Simulation summary

[DFT-HSE06] Ga7As5Sb2 (Imm2), neutral Sb-on-As antisite (site 3 of 3), 28-atom cell: calculated widest gap near the Fermi level = 0.749 eV, calculated gap between filled and empty levels = 0.749 eV
[WC] triclinic ordered AlAs0.625Sb0.375 (No. 1), Sn at the Sb position (site 3 of 3), 1/6 substitution (remark: doubtful): calculated widest gap near the Fermi level = 0.356 eV
[DD-RSH-CAM] zircon (ZrSiO4), Rh at the Si position, 1/6 substitution (remark: doubtful): calculated widest gap near the Fermi level = 4.539 eV; vs measured: undoped ZrSiO4 (I41/amd): band gap = 7.1 eV (estimate from synchrotron-excited luminescence spectra)
[vdW-DF-cx] monoclinic ICl (No. 8): calculated widest gap near the Fermi level = 1.930 eV, calculated gap between filled and empty levels = 1.930 eV